* BaSb2Te4, sheet, on the lattice of PbSb2Te4: HSE06 calculated direct gap E_g,dir 1.727 eV
* HfGe2N4 (R3m): PET-MAD-S 1.6 (machine-learned potential) average volume per atom 11.1 Å^3/atom
* In4AsSb3 (Amm2): HSE06 (remark: doubtful: the step to a band edge, which was taken from another method's bands, may not hold here) calculated bandgap 0.00 eV
* B20 iron monosilicide, under biaxial strain of +1.6% in the (001) plane, other dimensions fixed: SevenNet-l3i5 (machine-learned potential) (remark: without LO-TO splitting) highest optical phonon frequency at Γ 371 cm^-1; vs lab value: unstrained FeSi (cubic B20, P213): highest zone-centre phonon 454 cm⁻¹ (single crystal, 4 K, far-infrared reflectivity)